DFT results

[r²SCAN] α-CuInSe2 (remark: doubtful: it includes the strain energy of another functional's geometry): formation energy = -0.56 eV/atom [measured: formation enthalpy = -200 kJ/mol]
[GGA-PBE] HfN7NbTaZr4 (No. 8): formation energy = -1.54 eV/atom
[DFT-LDA] CoFe4NiPt2 (No. 8) (remark: doubtful: it includes the strain energy of another functional's geometry): formation energy = -0.06 eV/atom
[PET-OMAD-S (machine-learned potential)] AlCNb2 MAX phase: formation energy = -0.58 eV/atom
[PET-OMat-S (machine-learned potential)] Sr3AsBr3 (Pm-3m): formation energy = -1.93 eV/atom
[r²SCAN] AlGaNbSb2Sc (No. 8) (remark: doubtful: it includes the strain energy of another functional's geometry): formation energy = -0.32 eV/atom
[rev-vdW-DF2] ordered FeS0.5Se0.5 (No. 99), free-standing 2D crystal, thickness 1 layer: formation energy = -0.38 eV/atom
[DFT-LDA] Al2Ga4P3Sb3 (No. 8): formation energy = -0.27 eV/atom
[GGA-PBEsol] HfZrSe2S2, sheet: formation energy = -1.45 eV/atom
[PET-MAD-S 1.6 (machine-learned potential)] NaLaZn2Cd2P4 (Pm): formation energy = -0.66 eV/atom
[r²SCAN] demicheleite-(I) (BiIS): formation energy = -0.56 eV/atom [measured: formation enthalpy = -121.2 kJ/mol (powder, 298 K, EMF with an ionic-liquid electrolyte)]
[PBE+D3(BJ)] Hf3S5Te5Zr2 (No. 156): formation energy = -1.25 eV/atom
[GGA-PBEsol] HfMg2O6Ti (No. 99): formation energy = -2.88 eV/atom
[r²SCAN] rock salt ClLi (No. 225): formation energy = -2.07 eV/atom [measured: formation enthalpy = -405 kJ/mol (298 K)]
[r2SCAN+rVV10] Hf2SSeTe2 (No. 8) (remark: doubtful: it includes the strain energy of another functional's geometry): formation energy = -1.31 eV/atom
[GGA-PBE] ordered Si0.5Sn0.125Ge0.375 (No. 221): formation energy = 0.41 eV/atom